HISS+SOC run on GeBi2Se4 (R3m) (remark: doubtful: the gap is so narrow that the bands may be crossed or inverted) finished: calculated Eg^dir = 0.295 eV
HSEsol run on wurtzite zinc monoselenide, +1% uniaxial strain along [1-100] finished: calculated Eg^dir = 2.276 eV [lab value: unstrained ZnSe (wurtzite, P63mc): band gap = 2.8 eV]
DFT-r2SCAN run on AcAgOSe (P4/nmm) finished: calculated Eg^dir = 1.474 eV
evGW0@PBEsol run on LaNbO4 (I41/a), +3% uniaxial strain along [001] finished: calculated Eg^dir = 6.697 eV [lab value: unstrained LaNbO4 (monoclinic fergusonite, C2/c): band gap = 4.35 eV (powder, UV-vis diffuse reflectance)]
DFT-r2SCAN run on BaSr2ZrSn2O9 (P3m1) finished: calculated Eg^dir = 4.040 eV
CAM-B3LYP run on NaCa2TaO5 (Immm) finished: calculated Eg^dir = 8.072 eV, shear modulus (VRH average) = 48.38 GPa, modulus of elasticity (Hill average) = 128.2 GPa, Voigt-Reuss-Hill Poisson ratio ν_VRH = 0.325, polycrystalline longitudinal sound velocity = 6.247 km s⁻¹, S-wave velocity of the polycrystalline material = 3.182 km s⁻¹
DFT-HSE06 run on Na2LiInBr2Cl4 (P1), +1.6% uniaxial strain along [100], other dimensions held finished: calculated Eg^dir = 4.631 eV
optB86b-vdW run on Na3In3SeS5 (P31m), at 2 GPa finished: calculated Eg^dir = 1.994 eV
DFT (LDA) run on MgCd2Zn3Te6 (Cm) finished: calculated Eg^dir = 0.737 eV
DFT-HSE06 run on ScIn2S4Br (C2/m) finished: calculated Eg^dir = 1.575 eV
DFT-HSE06 run on NaLi2BiBr6 (R3) finished: calculated Eg^dir = 4.434 eV
r2SCANh run on K2AlInO4 (P2/m), on the lattice of K2ScInO4 finished: calculated Eg^dir = 3.864 eV
evGW0@r2SCAN run on CsPH2 (Imm2) finished: calculated Eg^dir = 4.344 eV
M06-2X run on Y2ScInN4 (P4/mmm), -1.5% biaxial strain in the (001) plane finished: calculated Eg^dir = 4.334 eV
N12 run on GaAs (gallium monoarsenide) finished: calculated Eg^dir = 0.482 eV [lab value: band gap = 1.42 eV (sphalerite, 298 K)]
WC run on Mg2Zn4Se5Te (P3m1) finished: calculated Eg^dir = 0.582 eV
MGGAC run on AgInC4N4 (P-43m) finished: calculated Eg^dir = 4.572 eV
DD-r2SCANH run on ScO2 (scandium dioxide) (C2/m) finished: calculated Eg^dir = 6.310 eV
DFT-HSE06 run on Ca2LaTaO6 (R-3) finished: calculated Eg^dir = 5.537 eV
vdW-DF2 run on Ba2Sr2Ti2Te7Se (P1), at 2 GPa finished: calculated Eg^dir = 0.917 eV
DFT (LDA) run on RbNaSb2S4 (C2) finished: calculated Eg^dir = 1.490 eV
SCAN+rVV10 run on Ag2SeO4 (silver(I) selenate) (Fddd) finished: calculated Eg^dir = 0.809 eV
DFT-HSE06 run on Ca2NI (P6_3/mmc), at 1 GPa finished: calculated Eg^dir = 3.544 eV
DD-r2SCANH+SOC run on In3AlP4 (R3m), on the lattice of In3AlAs4 finished: calculated Eg^dir = 1.296 eV [lab value: In3AlP4 (alloy, P63mc): band gap = 2.05 eV (nanostructure, 300 K, cathodoluminescence)]
DFT-HSE06 run on Sr2TaNbO7 (Cm), -4.5% biaxial strain in the (001) plane finished: calculated Eg^dir = 5.945 eV
GLLB-SC run on HfS2 (Pbca) finished: calculated Eg^dir = 2.418 eV
DFT-PBEsol run on CsGeSbI6 (P312), at 2 GPa finished: calculated Eg^dir = 1.957 eV
HISS run on ZnIn2Se4 (zinc indium selenide) (P-42m), +2% biaxial strain in the (001) plane finished: calculated Eg^dir = 2.168 eV, E_strained − E_unstrained = 3.900 meV atom⁻¹, mean in-plane normal stress in the tension-positive convention = 1.115 GPa [lab value: unstrained ZnIn2Se4 (alloy, I-42m): smallest direct gap = 1.82 eV]
DFT-HSE06 run on K2NaBi (F-43m), on the lattice of K2NaSb finished: calculated Eg^dir = 0.705 eV
DD-r2SCANH run on Mg2Cd3Se5 (I-4m2), -0.5% biaxial strain in the (001) plane finished: calculated Eg^dir = 2.798 eV
r2SCAN+D3(BJ)-ATM+SOC run on GaAl4PAs4 (Imm2), at 1.5 GPa finished: calculated Eg^dir = 1.829 eV
optB86b-vdW run on Li2GaBO4 (I-4) finished: calculated Eg^dir = 4.799 eV